Calculated properties

crystal, space group, functional, atomic volume [Å^3/atom], expt.
Nd2GeBr2, P-3m1, HSE06+D3, 30.1, -
RbKP3, Fmmm, DFT (r2SCAN), 30.6, -
ZnSnAsP, I212121, DFT (r2SCAN), 23.9, -
Ba4Sn9Bi3, R3m, r2SCAN+rVV10, 32.3, -
ZnInCl3, P1, DFT (r2SCAN), 28.3, -
CsErHgSe3, Cmcm, HSEsol, 30.2, -
ordered Sr0.75Ca0.25O, Pm-3m, hybrid DFT (HSE06), 16.4, -
Na4HgIn3, P-4m2, DFT (r2SCAN), 23.9, -
Sr3RuO6, P21/c, DFT (r2SCAN), 14.6, -
ordered Hg0.75Zn0.25S, I-42m, r2SCAN+rVV10, 23.8, -
CsCd, P-1, r2SCAN+rVV10, 46.3, -
ZnCrTi(PO4)3, R3c, r2SCAN+U, 11.9, -
BaS, Pm-3m, PBE0, 27.9, BaS (Fm-3m): volume = 32.58 Å³/atom (diffraction)
CuAu2AsO4, P1, hybrid DFT (HSE06), 16.2, -
Y3NiAl3Ge2, P-62m, DFT (r2SCAN), 19.3, volume = 19.31 Å³/atom (diffraction)
ScTi2W, Fm-3m, DFT (PBEsol), 17.1, -